Simulation summary

According to r2SCAN+rVV10, VWN3 (No. 26) has an E_f of -0.82 eV per atom. At the r2SCAN+rVV10 level, Ti3NbP5 (No. 156) shows an E_f of -1.09 eV per atom. At the r2SCAN meta-GGA level, Na5LiB6O12 (C2) shows an E_f of -2.38 eV per atom. At the r2SCAN+rVV10 level, Cs2HgP (No. 166) shows an E_f of -0.44 eV per atom. According to r2SCAN+rVV10, Zr2CO6 (No. 2) has an E_f of -2.95 eV per atom. When SeO2 (P42/mbc) is measured, the formation enthalpy is -230 kJ/mol, or -0.795 eV/atom (298 K). At the r2SCAN+rVV10 level, beta-selenium dioxide (No. 26) shows an E_f of -0.75 eV per atom. At the r2SCAN+U level, SrTi3O4 (No. 11) shows an E_f of -2.75 eV per atom. At the r2SCAN meta-GGA level, Sr3Al5P (No. 189) shows an E_f of -0.24 eV per atom. According to r2SCAN meta-GGA, Ta2NbO8 (P1) has an E_f of -2.85 eV per atom. In experiments on CuSe2 (phase not stated), the formation enthalpy is -41.2 kJ/mol (298.15 K, mean of calorimetric and electrochemical values). According to r2SCAN+rVV10, copper diselenide (CuSe2) (No. 166) (no spin) has an E_f of -0.11 eV per atom. According to r2SCAN+U, NiSc3O6 (No. 148) has an E_f of -3.15 eV per atom. According to r2SCAN+rVV10, Sr2YAlO5 (P21/c) has an E_f of -3.43 eV per atom. At the r2SCAN+rVV10 level, CuCoAuSe3 (C2/m) shows an E_f of -0.15 eV per atom. In experiments on Bi2O3 (P21/c), the formation enthalpy is -137.1 kcal/mol (291 K). At the r2SCAN meta-GGA level, bismuth oxide (Bi2O3) (No. 146) shows an E_f of -1.15 eV per atom. At the r2SCAN meta-GGA level, GaTi2SiN5 (No. 20) shows an E_f of -1.22 eV per atom. According to r2SCAN+rVV10, NdAlBi2 (No. 140) has an E_f of -0.52 eV per atom. According to r2SCAN meta-GGA, ErRuO4 (No. 2) has an E_f of -2.34 eV per atom. According to r2SCAN meta-GGA, Nb2Mo2C3 (No. 12) has an E_f of -0.39 eV per atom. At the r2SCANh level, Cs8In6Si7O26 (P1) shows an E_f of -2.35 eV per atom. At the r2SCAN meta-GGA level, TiTa15Fe32Al16 (Im-3m) shows an E_f of -0.29 eV per atom. Experiment gives Co2FeGa (Fm-3m) a formation enthalpy of -0.2674 eV/atom (powder, 298 K, high-temperature direct synthesis calorimetry). According to DFT (PBEsol), full-Heusler Co2FeGa has an E_f of -0.23 eV per atom. At the r2SCAN+rVV10 level, KV3Te3 (P-1) shows an E_f of -0.69 eV per atom. According to r2SCAN meta-GGA, ZrTaMn4 (R3m) has an E_f of -0.06 eV per atom. According to r2SCAN+rVV10, Sb2SiS5 (No. 2) has an E_f of -0.45 eV per atom. According to r2SCAN meta-GGA, Be2InSi2N5 (No. 4) has an E_f of -1.05 eV per atom. At the r2SCAN+U level, TiV2O4 (No. 186) shows an E_f of -2.64 eV per atom. At the r2SCAN meta-GGA level, TaRh3Ge3 (No. 1) shows an E_f of -0.46 eV per atom. According to r2SCAN+rVV10, GaSnTaS5 (P1) has an E_f of -0.81 eV per atom. At the DFT (PBEsol) level, Ni2Pd6Te (No. 65) shows an E_f of -0.06 eV per atom. According to r2SCAN+rVV10, Zn2AuSbO6 (No. 55) has an E_f of -1.27 eV per atom. At the r2SCAN meta-GGA level, Rb2NiO3 (No. 63) shows an E_f of -1.21 eV per atom. At the r2SCAN+rVV10 level, ZnSn2SiO5 (No. 19) shows an E_f of -1.97 eV per atom.